First-principles data

According to r2SCAN+rVV10, Sn3TaS5Te3 in Pm has an E_form of -0.52 eV/atom.

According to GGA-PBEsol, Ru2NbTi in Fm-3m has a ν_H of 0.363, a polycrystalline longitudinal sound velocity of 5.980 km s⁻¹, an isotropic aggregate V_S of 2.770 km s⁻¹ and a θ_D^el of 378.3 K.

At the r2SCAN meta-GGA level, Ga2PdV in P4/mmm (on the lattice of VNiGa2) shows an electronic density of states near the Fermi level (within about 0.2 eV) of 0.481 states/eV per atom, a mean Fermi speed of 4.099 10⁵ m/s, a Drude plasma energy ħω_p averaged over directions of 4.637 eV, a Drude plasma frequency for light polarized in the basal plane of 4.162 eV, a Drude plasma frequency for light polarized along c of 5.464 eV and a direction-averaged ρλ of 11.11 10⁻¹⁶ Ω m².

According to DFT-LDA, BiInO2 in P63/mmc has an E_form of -1.37 eV/atom.

According to GGA-PBEsol, NbHfCS in P-6m2 has a c33 of 355.9 GPa, a c44 of 156.5 GPa, a ν_H of 0.238, a polycrystalline longitudinal sound velocity of 6.311 km s⁻¹, an isotropic aggregate V_S of 3.699 km s⁻¹ and a θ_D^el of 508.1 K.

According to GGA-PBEsol, K2Fr2OCl2 in I4/mmm has a volume per atom of 33.3 Å3/atom.

At the PBEsol+DMFT level, AlVNb6 in Pm-3 shows a largest long-lived d-shell local moment in the paramagnetic state of 0.505 μB, a largest instantaneous d-electron local moment of 1.971 μB and a m*/m_band of 1.214.

According to r2SCAN+D3(BJ), VW2S4 in C2/m has an electronic density of states near the Fermi level (within about 0.2 eV) of 0.295 states/eV per atom, a spin polarisation in the vicinity of the Fermi level of 15.18 % and a highest spin moment of any atom of 2.283 μB.

At the GGA-PBEsol level, In2Cd5S8 in I-4m2 shows a harmonic mean of the directional hole effective masses of 0.435 m_e, a VRH shear modulus G of 16.99 GPa, a VRH Young's modulus of 45.27 GPa, a c11 of 69.84 GPa, a c12 of 24.35 GPa and a c13 of 39.63 GPa.

According to GGA-PBEsol, VZr3Ti4Ge4 in I-42m has a volume per atom of 17.1 Å3/atom.

According to PET-OMAD-S (machine-learned potential), Y3MgN in Pm-3m has an incompressibility of 75 GPa.

At the r2SCAN meta-GGA level, ScSi2 in P21/m shows an electronic density of states near the Fermi level (within about 0.4 eV) of 0.378 states/eV per atom.

At the vdW-DF-C09 level, PtRu2 in R32 shows a volume per atom of 14.0 Å3/atom.

At the r2SCAN+rVV10 level, ordered Ba0.5Sr0.5Zn2 in Immm shows a volume per atom of 26.1 Å3/atom.

Experiment gives GaP (cubic, F-43m) a bulk modulus of 89 GPa. At the GGA-PBEsol level, rock-salt GaP in Fm-3m shows an incompressibility of 100 GPa.

According to HISS, ordered Cd0.5Zn1.5GeO4 in R-3m has a calculated E_g (direct) of 4.046 eV.

According to GGA-PBEsol, Sc3Ba3Ge2SbO14 in P321 has a volume per atom of 15.4 Å3/atom.

According to PET-OMat-S (machine-learned potential), Mg6GeO8 in Fm-3m (at 12 GPa) has a mean phonon thermal conductivity κ_ph at a temperature of 300 K of 21.47 W m⁻¹ K⁻¹ and a directionally averaged lattice thermal conductivity at room temperature without isotope scattering of 22.37 W m⁻¹ K⁻¹.

According to HSEsol, half-Heusler CdNaAs has a calculated E_g (direct) of 0.240 eV.

According to optPBE-vdW, OsNaCsO4 in I-4 has an E_form of -1.50 eV/atom.

At the GGA-PBEsol level, Ca2AsP3N8 in P1 shows an average ε_∞ of 4.684 and a mean long-wavelength refractive index of 2.164.

At the vdW-DF3-opt2 level, ordered Hf0.5Zr0.5GeO4 in I-4m2 shows a calculated VBM–CBM gap of 4.11 eV.

At the DFT-LDA level, Ti2AlN in P63/mmc shows an E_form of -1.42 eV/atom.

When AgSbF6 (Ia-3) at ambient pressure is measured, the volume is 14.93 Å³/atom (diffraction). At the GGA-PBEsol level, AgSbF6 in R-3 (at 6 GPa) shows a volume per atom of 13.2 Å3/atom.